Task: estimate the LDA result for cubic SrVO3 in Pm-3m, No. 221 (shear strain of +6.75% between the [110] and [001] directions) (remark: doubtful: the k-mesh, or the interpolation on it, may be too coarse).
Answer: net magnetization 0.06 μB/atom

Q: What does r²SCAN give for PdSn3 in Cmce, No. 64 (+3% (100) biaxial strain)?
A: The lattice parameter a is 16.91 Å, the length of lattice vector b is 6.704 Å, the lattice parameter c is 6.729 Å, the density is 8.053 g cm⁻³, the mean nearest-neighbour (NN) spacing is 2.858 Å and the minimum distance from Pd to its nearest neighbors is 2.839 Å.
As measured, PdSn3 (Cmce) has a = 17.147, b = 6.458, c = 6.488 Å (diffraction, on the paper's own axes).

Task: estimate the GGA-PBEsol result for Cu2ZnTiS2Se2 in P1.
Answer: average electron effective mass 0.73 m_e

Q: What does r²SCAN give for Y6WO12 in R-3, No. 148?
A: The ΔE_f is -3.68 eV per atom.
In the lab, it shows a formation enthalpy of -3.6515 eV/atom.

Task: estimate the r²SCAN result for CoPtNi2Si4 in Fmm2 (I4mm order with 100% unlike pairs).
Answer: lattice parameter a 5.178 Å, length of lattice vector b 5.179 Å, lattice parameter c 14.32 Å, density 8.366 g cm⁻³ and mean nearest-neighbour (NN) spacing 2.301 Å

Task: estimate the r²SCAN result for Ga5Al3Bi8 in R3m, No. 160 (lattice fixed to that of Ga5Al3Sb8).
Answer: mean nearest-neighbour (NN) spacing 2.664 Å and ⟨d_NN⟩ (Bi site, 4-fold coordination) 2.665 Å

Task: estimate the GGA-PBEsol result for AgSn2Se3 in Immm, No. 71 (+2% (001) biaxial strain).
Answer: average volume per atom 24.0 Å³ per atom

Task: estimate the HSE result for Mn2Co3PtNi2 in Pmm2, No. 25 (remark: doubtful: it relaxed to a cell whose proportions differ from the given one's by over 8%).
Answer: average volume per atom 13.3 Å³ per atom

Task: estimate the r²SCAN result for alpha-Y2Si2O7 in P-1, No. 2 (under uniaxial strain of +1% in the [001] direction).
Answer: strain energy 0.579 meV/atom and longitudinal stress in uniaxial tension (+) or compression (−) 1.532 GPa

Q: What does r2SCAN+D3(BJ) give for HfSnSe2Te2 in Cm, No. 8?
A: The average volume per atom is 29.5 Å³ per atom.

Q: What does HSE give for Zr4Ti2TaBi in Amm2, No. 38?
A: The ΔE_f is -0.01 eV per atom.

Task: estimate the HISS result for Hf4B2GeZn in P-6m2, No. 187.
Answer: average volume per atom 17.4 Å³ per atom

Task: estimate the GGA-PBEsol result for La5AgSe8 in I-4.
Answer: average volume per atom 25.3 Å³ per atom

Task: estimate the HSE result for orthorhombic perovskite SrZrO3 in Pnma, No. 62 (+2.4% uniaxial deformation along [100], cell otherwise fixed).
Answer: computed E_g^dir 5.284 eV, strain energy 6.643 meV/atom and longitudinal stress in uniaxial tension (+) or compression (−) 6.331 GPa

Q: What does PET-OMat-S (machine-learned potential) give for YCo2Ge2 in I4/mmm, No. 139?
A: The ΔE_f is -0.61 eV per atom.

Task: estimate the r²SCAN result for a free-standing 2D crystal of BiOI (ε_biax = +2.25% in plane).
Answer: average electron effective mass 0.19 m_e